First-principles data

formula; space group; case; functional; remark; result; experiment
Sn3Si2GeC6; Cm; -; HSEsol; doubtful: it includes the strain energy of another functional's geometry; ΔE_mix vs. R3m SnSiC2 and R3m SnGeC2 -3.510 meV per atom; -
Ru5Ir; R32, rhombohedral; cobalt on the iridium site (Co_{Ir}), 1 out of 4; LDA; doubtful: it includes the strain energy of another functional's geometry; energy of substitution 0.51 eV; -
monoclinic hafnium oxide (0 0 1); P21/c, monoclinic; d_slab = 7.8 Å; PBEsol; doubtful: the cells may differ in a second way, such as a distortion that only some of them made, so their differences needn't come from the stated change; "average nearest-neighbor distance ⟨d_NN⟩ 1.988 Å; shortest interatomic distance 1.967 Å"; -
NbWS4; P-6m2, hexagonal; tantalum on the niobium site (Ta_{Nb}), 1 out of 4; rVV10; -; DOS near E_F (about ±0.4 eV) 0.358 states/eV per atom; -
ordered GeS0.5Te0.5 (11-20); R3m, rhombohedral; d_slab = 6.0 Å; PBEsol; -; conduction band minimum below the vacuum level 4.23 eV; -
In2CS; P3m1, trigonal; tin on the indium site (Sn_{In}) (4-fold site), with 12.5% tin and +1% equibiaxial strain parallel to (0001) in the ordered crystal's frame; PBEsol; -; "a-axis length 3.828 Å; c lattice constant 6.624 Å; mean dopant–nearest-neighbour distance 2.161 Å; relative change in mean atomic volume 0.558 %"; -
MgZn2HgSe4; Pmm2, orthorhombic; -; PBE; doubtful; hole eff. mass (directional harmonic avg.) 0.594 m_0; -
MnP-type platinum silicide (0 1 0); -; d_slab = 7.3 Å; PBE; -; "average nearest-neighbor distance ⟨d_NN⟩ 2.390 Å; separation of the film's two opposite outermost atomic planes 5.401 Å; shortest interatomic distance 2.362 Å"; -
Mn2HfTiO6; R3, rhombohedral; -; LDA; -; largest atomic spin magnetic moment 4.041 Bohr magnetons; -
tin disulfide; -; ultrathin sheet; PBEsol; -; conduction band minimum below the vacuum level 5.23 eV; -
Ge2SSe; Pmc21; sheet, 1 layer; r2SCAN; -; theoretical E_g (direct) 1.651 eV; bulk Ge2SSe (alloy, Pnma): smallest direct gap 1.38 eV (polarised absorption and photoreflectance)
ordered PdGe0.25Si0.75; R3, rhombohedral; -; PBE; -; DOS near E_F (about ±0.4 eV) 0.364 states/eV per atom; -